Calculations on a sheet of InGa5Te6 (Cm) (2 layers) with r2SCAN+D4 yield a computed smallest direct gap of 1.506 eV.
With r2SCAN, we obtain for 2H-tungsten ditelluride (P63/mmc, hexagonal) a computed smallest direct gap of 1.087 eV.
Calculations on ordered Sn0.5Ge0.5O2 (100) (P-421m, tetragonal) (4.6 Å film) with PBE0@PBE yield a computed smallest direct gap of 5.080 eV.
With LDA, we obtain for a nanosheet of Ag1 Bi1 P2 Se6 (R-3, rhombohedral) (3 layers) a computed smallest direct gap of 1.329 eV. Measurements on bulk Ag1 Bi1 P2 Se6 (R-3) find a smallest direct gap of 1.67 eV (20 K, micro-thermoreflectance).
With PBE+D3(BJ), we obtain for Cd5 S3 Se1 Te1 (11-20) (R3m, rhombohedral) (4.2 Å film) a computed smallest direct gap of 2.163 eV.
Calculations on the (10-10) surface of wurtzite CdSe (P63mc) (11.2 Å film) with HSE06@PBE yield a computed smallest direct gap of 1.948 eV. As measured, bulk CdSe (P63mc) has a band gap of 1.74 eV (300 K).
Calculations on the (11-20) surface of Cd2SeTe (P3m1) (6.7 Å film) with r2SCAN yield a computed smallest direct gap of 2.092 eV.
With optB88-vdW, we obtain for a thin film exposing the (10-10) face of Al5 Ga1 N6 (about 9 Å thick ({11-20} on the underlying hexagonal axes), with In for the outermost Al) a computed smallest direct gap of 1.224 eV.
With PBE, we obtain for a nanosheet of ordered W0.5Mo0.5O3 (Pmc21, orthorhombic) (2 layers) a computed smallest direct gap of 1.575 eV.
With LDA, we obtain for a nanosheet of CdI2-type magnesium iodide (2 layers) a computed smallest direct gap of 3.989 eV.
With PBE, we obtain for Cd1 Se1 Sn2 Te2 (010) (P21/m, monoclinic) (6.6 Å film) a computed smallest direct gap of 0.549 eV.
Calculations on a nanosheet of epsilon-gallium selenide (2 layers) with PBE+D3 yield a computed smallest direct gap of 1.499 eV. In the lab, bulk GaSe (ε, P-6m2) shows a smallest direct gap of 2.03 eV (single crystal, optical absorption).
Calculations on ordered AlAs0.25Sb0.75 (010) (Cm, monoclinic) (10.7 Å film) with PBEsol yield a computed smallest direct gap of 0.825 eV.
Calculations on ordered Sn0.5Ge0.5N (010) (Ima2, orthorhombic) (3.9 Å film) with HSE06@PBE yield a computed smallest direct gap of 2.128 eV.
Calculations on Mg2 O3 Zn1 (P-3m1, trigonal) with TPSS yield a computed smallest direct gap of 3.259 eV.
With HSE06, we obtain for a nanosheet of bulk Janus 3R-MoSSe (3 layers) a computed smallest direct gap of 0.665 eV.
With rev-vdW-DF2, we obtain for ordered GeS0.5Se0.5 (Pmc21, orthorhombic) a computed smallest direct gap of 1.081 eV. In experiments on GeS0.5Se0.5 (alloy, Pnma), the smallest direct gap is 1.38 eV (polarised absorption and photoreflectance).
Calculations on Cd1 Mg1 O4 Zn2 (Amm2, orthorhombic) with PBEsol yield a computed smallest direct gap of 0.669 eV.
With RPBE, we obtain for the (010) surface of GeSiN2O (Cm) (9.0 Å film) a computed smallest direct gap of 1.901 eV.
With HSE06, we obtain for monoclinic aluminum niobate (100) (C2/m, monoclinic) (5.8 Å film) a computed smallest direct gap of 5.366 eV.
Calculations on a (001) slab of LuN (lutetium nitride) (Fm-3m, cubic) (14.1 Å film) with TPSS (remark: doubtful: the gap is so narrow that the bands may be crossed or inverted) yield a computed smallest direct gap of 0.132 eV. As measured, bulk LuN (Fm-3m) has a smallest direct gap of 1.55 eV (optical absorption edge).
With PBEsol, we obtain for tetragonal zirconia a computed smallest direct gap of 4.095 eV. In the lab, ZrO2 (tetragonal, P42/nmc) shows a smallest direct gap of 5.87 eV (film, nanostructure, 5 nm layers in Al2O3 nanolaminate, Al2O3 absorption subtracted, optical transmission and reflection).
With r2SCAN, we obtain for Al2 Ga1 Li3 O6 (010) (C2/m, monoclinic) (12.8 Å film) a computed smallest direct gap of 4.169 eV.
Calculations on ordered ZnS0.5Se0.5 (10-10) (P63mc, hexagonal) (10.3 Å film) with HSE06@PBE yield a computed smallest direct gap of 2.576 eV.